DFT results

Task: estimate the rVV10 result for C4H2N10O7 (space group Pc) (at 3 GPa).
Answer: volume 10 Å³ per atom
In the lab, C4H2N10O7 (Pc) at ambient pressure shows a volume of 10.80 Å³/atom (173 K, diffraction).

Q: What does r²SCAN give for rhombohedral Pb$_{3}$CdSnTe$_{5}$ (space group No. 160) (ordered, space group R3m, 29% unlike pairs)?
A: The volume is 33 Å³ per atom.

Task: estimate the GGA-PBEsol result for rhombohedral BaMgAgGa (space group No. 160) (uniaxial strain ∥ [0001]: +2.4%).
Answer: volume 28 Å³ per atom

Task: estimate the r2SCAN+D3(BJ) result for trigonal PtTeSe (space group No. 164).
Answer: volume 23 Å³ per atom

Q: What does GGA-PBEsol give for Sn4Hg2S3Te3 (space group Pm) (at 3 GPa)?
A: The volume is 27 Å³ per atom.

Q: What does PET-OMat-S (machine-learned potential) give for tetragonal Hf$_{2}$FeCd (space group No. 123)?
A: The volume is 19 Å³ per atom.

Task: estimate the MACE-MPA-0 (machine-learned potential) result for Al2InAs3 (space group Cmc21) (-1.5% uniaxial strain along [001]).
Answer: volume 25 Å³ per atom

Task: estimate the HSE result for cubic TaRu$_{2}$In (space group No. 225).
Answer: volume 16 Å³ per atom

Q: What does GGA-PBEsol give for monoclinic Si$_{3}$CSe$_{8}$ (space group No. 5)?
A: The volume is 29 Å³ per atom.

Task: estimate the GGA-PBEsol result for orthorhombic BaLuCuTe$_{3}$ (space group No. 63).
Answer: volume 29 Å³ per atom

Q: What does r2SCAN+D3(BJ) give for n-butane (C$_{4}$H$_{10}$) (at 4 GPa)?
A: The volume is 6 Å³ per atom.

Q: What does SG4 give for hexagonal CaZnSn (space group No. 194)?
A: The volume is 24 Å³ per atom.
Experimentally, CaZnSn (P63mc) has a volume of 23.86 Å³/atom (diffraction).